Calculated properties

* cobalt nickel silicide (Co4NiSi10) [I4/mmm], biaxial ε∥ = -1%, (110) plane: DFT (PBEsol) lattice constant a 3.766 Å, lattice constant c 26.36 Å, density 5.111 g/cm³, mean distance to the nearest neighbour 2.288 Å, shortest distance from Co to its first shell of neighbours 2.273 Å, longest distance from Co to its first shell of neighbours 2.311 Å
* scandium ruthenium bismuth oxide (Sc2RuBiO6) [R3]: optB88-vdW density of states within about 0.2 eV of the Fermi level 0.499 states/eV per atom, spin polarisation near the Fermi level -97.07 %, largest spin moment on one atom 0.767 μB
* molybdenum titanium nitride (Mo3TiN4) [R-3m], at the lattice parameters of Zr3TiN4: DFT (PBEsol) mean distance to the nearest neighbour 2.208 Å, mean distance from the Mo site to its 6 nearest neighbours 2.249 Å
* tungsten molybdenum nitride (WMoN2) [Imm2], biaxial ε∥ = -1.6%, (010) plane: PET-OMAD-S (machine-learned potential) volume 9.7 Å³ per atom
* CuAu-type GaInP2: MACE-MPA-0 (machine-learned potential) volume 23.8 Å³ per atom
* hafnium germanide (Hf3Ge2) [P4/mbm], biaxial ε∥ = -3%, (110) plane: DFT (r2SCAN) lattice constant a 7.095 Å, lattice constant c 3.591 Å, density 12.52 g/cm³, mean distance to the nearest neighbour 2.667 Å, shortest distance from Ge to its first shell of neighbours 2.534 Å, longest distance from Ge to its first shell of neighbours 2.830 Å [experiment: unstrained Hf3Ge2 (U3Si2 type, P4/mbm): a = 7.06, c = 3.72 Å]
* LaO2STi [P4/mmm], under 6 GPa pressure: PET-OMat-S (machine-learned potential) volume 14.7 Å³ per atom
* YTaO4 [P-4m2]: MACE-MPA-0 (machine-learned potential) (remark: without LO-TO splitting) highest zone-center phonon frequency 655 cm⁻¹ [experiment: YTaO4 (C2/c): highest zone-centre phonon 825 cm⁻¹ (powder, Raman at room temperature)]
* GeO4Sn [P-421m], [001], [110] shear strain component = +3%: HSE06@PBE calculated band gap 2.78 eV
* Ge5SiN8 [Pm]: PET-OMAD-S (machine-learned potential) formation energy -0.37 eV per atom
* GeO2Pb [P4mm]: rev-vdW-DF2 mean distance to the nearest neighbour 2.150 Å, lattice constant a 3.782 Å, lattice constant c 4.616 Å, mean distance from the Ge site to its 4 nearest neighbours 2.084 Å
* GeSi10Sn [Cm], +2.4% (001) biaxial strain, out-of-plane dimension fixed: DFT (PBEsol) mean distance to the nearest neighbour 2.408 Å, shortest distance from Si to its first shell of neighbours 2.365 Å, longest distance from Si to its first shell of neighbours 2.583 Å
* Sn5Si7 [Cm]: DFT (PBEsol) formation energy 0.12 eV per atom
* AlSb, sheet, +1.5% uniaxial strain in its plane, at right angles to a shortest lattice vector, other dimensions held: DFT (PBEsol) calculated band gap 0.00 eV
* iron lead oxide (Fe6PbO8) [I4/mmm]: DFT (r2SCAN) largest spin moment on one atom 3.660 μB
* Al4AsP3 [Amm2]: DFT-LDA volume 20.7 Å³ per atom
* WMo3 intermetallic [Cmmm], -3% uniaxial strain parallel to [010]: PET-OMAD-S (machine-learned potential) energy relative to the unstrained cell 11.52 meV/atom, uniaxial stress, positive in tension -7.975 GPa
* GeO8SiSn2 [Cmmm], uniaxially strained by +2.4% along [001], zero transverse strain: HSE06@PBE calculated band gap 2.91 eV
* Co3Cu3Sn2 intermetallic [Pmm2]: SevenNet-0 (machine-learned potential) shear modulus (Hill average) 30.36 GPa, Young's modulus (Hill average) 84.46 GPa, Poisson's ratio (Hill average) 0.391, longitudinal speed of sound in a polycrystal 4.271 km/s, transverse speed of sound in a polycrystal 1.807 km/s, elastic Debye temperature 255.4 K
* anatase-type SnO2 [I41/amd]: DFT (r2SCAN) (remark: doubtful) hole mass (harmonic mean over directions) 3.366 m_e
* Hf2ZrSi3N8 [P1]: DFT (PBEsol) lattice constant a 5.730 Å, lattice constant b 5.735 Å, lattice constant c 5.752 Å, density 6.611 g/cm³, mean distance to the nearest neighbour 1.804 Å
* Ir5Sn7 intermetallic [I4mm]: DFT (r2SCAN) (remark: doubtful) density of states within about 0.4 eV of the Fermi level 0.308 states/eV per atom
* marcasite-type P2Ru [Pnnm]: DFT (PBE) volume 14.8 Å³ per atom [experiment: volume 14.42 Å³/atom (diffraction)]
* hawleyite (CdS): r2SCAN+D3(BJ) calculated smallest direct gap 1.546 eV [experiment: band gap 2.4 eV (zincblende, 300 K, direct)]
* tin nitride (Sn3N4) [I-43d]: PBE0@PBE calculated smallest direct gap 1.260 eV [experiment: Sn3N4 (Fd-3m): band gap 1.6 eV (powder, soft X-ray absorption and emission spectroscopy)]
* yttrium gallium oxide (YGaO3) [P3m1]: MACE-MPA-0+D3(BJ) (machine-learned potential) formation energy -2.75 eV per atom
* tungsten chromium nitride (WCrN) [P4/nmm]: DFT (PBE) density 12.80 g/cm³, mean distance to the nearest neighbour 2.071 Å, lattice constant a 2.973 Å, lattice constant c 7.335 Å, mean distance from the W site to its 5 nearest neighbours 2.166 Å
* indium gallium magnesium oxide (InGaMgO4) [R3m], [1-100], [0001] shear strain component = +2.4%: DFT-LDA energy relative to the unstrained cell 1.431 meV/atom, shear stress 1.689 GPa
* VMoS4 [C2/m]: rVV10 volume 18.0 Å³ per atom
* titanium chromium oxide (TiCr3O6) [R3], -2% uniaxial strain parallel to [1-100]: DFT (PBEsol) net magnetic moment 0.20 μB per atom
* As6Ga2In5P [R3m], biaxial ε∥ = -0.75%, (0001) plane: DFT (PBEsol) volume 26.0 Å³ per atom
* Y2CoGa8 intermetallic [P4/mmm], +2.4% (110) biaxial strain, out-of-plane dimension fixed: MACE-MPA-0 (machine-learned potential) energy relative to the unstrained cell 11.02 meV/atom, mean in-plane stress, positive in tension 3.779 GPa